DFT results

mBEEF gives a neutral Ag-site vacancy (VAg) (13-fold site) in Pd-Ag compound Pd2Ag7 (space group P-62m, #189) (27-atom cell, Ag-rich) (remark: doubtful: it includes the strain energy of another functional's geometry) an energy of formation of 1.00 eV.
PET-OMAD-S (machine-learned potential) gives Mg2PdIn (space group P4/mmm) (remark: doubtful: the cell and its end members may not have kept one structure) an excess enthalpy over a mechanical mixture of Pm-3m Pd3In and Pm-3m Mg3In of -179.6 meV atom⁻¹.
HSE06 gives the Pd-Sn compound Pd5Sn (space group C2/m, #12) (remark: doubtful: it includes the strain energy of another functional's geometry) an E_form of -0.50 eV atom⁻¹.
TASK gives the (11-20) surface of CaAlSiH (space group P3m1) (8.2 Å film) an ionization potential (IP) of 4.23 eV.
r²SCAN+rVV10 predicts that a Lu substitutional on Sr (LuSr) in lithium strontium phosphide (LiSrP) (space group P-6m2, #187) (1 in 8) has a cell spin magnetic moment of 0.957 μB and a maximum spin magnetic moment on a single atom of 0.065 μB.
PBEsol gives C14 YRu2 a mean atomic volume of 17.2 Å³/atom.
r2SCAN predicts that neutral antisite As on the Cu sublattice (AsCu) in As2 Cu1 In3 Se2 (space group P-4m2, #115) (32-atom cell, from the pure elements) has an energy of formation of 3.13 eV.
LAK gives barium strontium tantalum nitride (BaSr2TaN3) (space group Amm2, #38) (remark: doubtful) a directionally averaged hole effective mass (harmonic mean) of 1.141 m0.
r2SCAN gives a W substitutional on Ti (WTi) in Ni3Sn-type Ti3In (1 in 18) a lattice parameter a of 5.919 Å, a c of 4.754 Å, a mean dopant-site bond length (CN = 12) of 2.920 Å and a relative change in volume per atom of -0.651 %.
HSE06 gives a (100)-oriented surface of Ag-In compound Ag2In3 (space group P4/mbm, #127) (11.2 Å film) a density of states within about 0.2 eV of the Fermi energy of 0.300 states/eV per atom.
LDA gives a neutral Al-site vacancy (VAl) in Mg-Zn-Al compound Mg6ZnAl (space group P-6m2, #187) (48-atom cell) (remark: doubtful) a density of states within about 0.4 eV of the Fermi energy of 0.352 states/eV per atom.
PBEsol gives a (100)-oriented surface of Ti-Nb compound TiNb5 (space group Cmmm, #65) (4.6 Å film) a surface energy of 2.24 J/m².
r2SCAN gives Co substituting for Cu in MgPd2Cu (space group C2/m) (1 in 8) (remark: doubtful: it relaxed to a cell whose proportions differ from the given one's by over 8%) a density of states within about 0.4 eV of the Fermi energy of 0.240 states/eV per atom, a spin polarisation near the Fermi level of -4.08 %, a cell spin magnetic moment of 2.283 μB and a maximum spin magnetic moment on a single atom of 2.139 μB.
PBEsol predicts that a neutral Se-site vacancy (VSe) (next to 1 Ca and 2 Th) in rubidium calcium thorium selenide (Rb2CaThSe4) (space group P2/m, #10) (32-atom cell, from the pure elements) has an energy of formation of 4.64 eV.
PBEsol predicts that B substituting for C (next to 6 W) in NbW2C3 (space group P-6m2) (1 in 12) has a substitution energy E_sub of 0.84 eV.
HISS gives the (110) surface of RuPtNiAl3 (space group P4mm) (8.6 Å film) (remark: doubtful: it includes the strain energy of another functional's geometry) a surface energy of 1.88 J/m².
HSE06 gives a (100)-oriented surface of Co-Pt-Pd compound Co2PtPd (space group P4/nmm, #129) (4.0 Å film) (remark: doubtful) a work function of 4.34 eV.
PBEsol+D3 gives a (11-20)-oriented surface of rubidium sodium mercury bromide (RbNaHg2Br6) (space group R-3, #148) (7.1 Å film) (remark: doubtful: the cells may differ in a second way, such as a distortion that only some of them made, so their differences needn't come from the stated change) an ionization potential (IP) of 6.63 eV.
r2SCAN predicts that neutral antisite Ru on the I sublattice (RuI) (site 2 of 5) in yttrium ruthenium iodide (Y6RuI10) (space group P-1, #2) (34-atom cell, from the pure elements) has an energy of formation of 4.54 eV.
PBEsol predicts that vanadium molybdenum boride (VMo2B2) (space group P4/mbm, #127) has an E_form of -0.63 eV atom⁻¹.
HSE12 gives a (001)-oriented surface of Rh-Pt-Pd compound RhPtPd4 (space group C2/m, #12) (4.2 Å film) a density of states within about 0.2 eV of the Fermi energy of 0.803 states/eV per atom.
r²SCAN+rVV10 predicts that a Ge substitutional on Sn (GeSn) in Au-Ag-Sn compound AuAgSn4 (space group C2/m, #12) (1 in 16) has a density of states within about 0.4 eV of the Fermi energy of 0.389 states/eV per atom.
r2SCAN gives a K substitutional on Ba (KBa) (14-fold site) in Ba-Bi compound Ba5Bi3 (space group P63/mcm, #193) (1 in 20) a density of states within about 0.4 eV of the Fermi energy of 0.360 states/eV per atom.
PBEsol gives Zn substituting for Al (site 1 of 6) in Al2AsSb (space group Pm) (1 in 12) a computed maximum bandgap in the neighbourhood of the Fermi energy of 0.388 eV and a computed occupied-unoccupied gap of 0.000 eV.
r2SCAN gives a (10-10)-oriented surface of Zr-Rh-Zn compound ZrRh3Zn2 (space group P-3m1, #164) (11.3 Å film) an average nearest-neighbor distance ⟨dNN⟩ of 2.578 Å, an extent of the slab's atomic coordinates along the surface normal of 10.01 Å and a smallest interatomic separation of 2.475 Å.
In the lab, B1 Rb1 S3 (P21/c) shows a volume of 23.33 Å³/atom (diffraction). r2SCAN predicts that B1 Rb1 S3 (space group P21/c, #14) has a mean atomic volume of 23.9 Å³/atom.
r2SCAN predicts that a neutral Zn-site vacancy (VZn) (site 3 of 4) in magnesium mercury zinc sulfide (MgHgZn4S6) (space group P3m1, #156) (36-atom cell) has an average displacement of first-nearest-neighbor atoms away from the defect site of 0.011 Å and a largest host-atom relaxation distance of 0.106 Å.
sX-LDA predicts that a La substitutional on Nb (LaNb) in potassium niobate (space group Pm, #6) (1 in 6) has a computed maximum bandgap in the neighbourhood of the Fermi energy of 1.382 eV, a computed occupied-unoccupied gap of 0.803 eV, a cell spin magnetic moment of 2 μB and a maximum spin magnetic moment on a single atom of 0.808 μB.
optPBE-vdW predicts that a neutral Fe-site vacancy (VFe) in gadolinium iron boride (GdFe2B2) (space group I4/mmm, #139) (25-atom cell, from the pure elements) (remark: doubtful: it includes the strain energy of another functional's geometry) has an energy of formation of 2.34 eV.
SevenNet-0 (machine-learned potential) gives the Co-Pb compound Co11Pb5 (space group Pm-3m, #221) an E_form of 0.48 eV atom⁻¹.
HSE06 predicts that the Ag1 O8 Sc1 Te2(010) surface (space group Cmmm, #65) (7.1 Å film) has an electron affinity χ of 5.59 eV.
optB88-vdW gives Sb substituting for Ir in Ca2IrCuN (space group P4/mmm) (1 in 6) (remark: doubtful: it includes the strain energy of another functional's geometry) a substitution energy E_sub of 1.88 eV.